Simulation summary

Calculations on the (110) SnTiS4 surface (space group Imma, No. 74) (7.5 Å film) with HSE03 yield an ionization energy of 6.48 eV.
With PBE+D3, we obtain for a (001) film of AgCl (about 11 Å thick) an ionization energy of 5.60 eV.
With rev-vdW-DF2, we obtain for a sheet of orthorhombic stannous selenide (space group Pnma, No. 62) (1 layer) an ionization energy of 4.48 eV. When SnSe (orthorhombic (GeS-type, Pnma)) is measured, the ionisation energy is 4.92 eV ((100) face, XPS secondary cut-off).
With PBE+rVV10L, we obtain for a sheet of AsP (space group C2, No. 5) (3 layers) an ionization energy of 4.37 eV.
With HSE06, we obtain for a sheet of CrPSe4 (space group C2/m, No. 12) (2 layers) an ionization energy of 5.93 eV.
Calculations on the (110) surface plane of magnesium carbonate (MgCO3) (space group Pnma, No. 62) (9.4 Å film) with LDA yield an ionization energy of 6.62 eV.
With HSE06@PBE, we obtain for the (110) ZnBeSe2 surface (space group I-42d, No. 122) (9.7 Å film) an ionization energy of 6.47 eV.
Calculations on a sheet of PdPtSe2S2 with r2SCAN (remark: doubtful) yield an ionization energy of 5.85 eV.
Calculations on a sheet of Cd2AsI (space group P3m1, No. 156) (2 layers) with r²SCAN+D3(BJ) (remark: doubtful) yield an ionization energy of 3.89 eV.
With PBEsol, we obtain for the (11-20) ordered Mg0.5Zn0.5O surface (space group P3m1, No. 156) (8.2 Å film) an ionization energy of 5.76 eV.
With PBE+D3(BJ), we obtain for a sheet of ordered In0.5Ga0.5S (space group P-3m1, No. 164) (4 layers) an ionization energy of 5.73 eV.
Calculations on the (11-20) ZnSiSb2 surface (space group R3m, No. 160) (4.3 Å film) with PBEsol yield an ionization energy of 5.09 eV.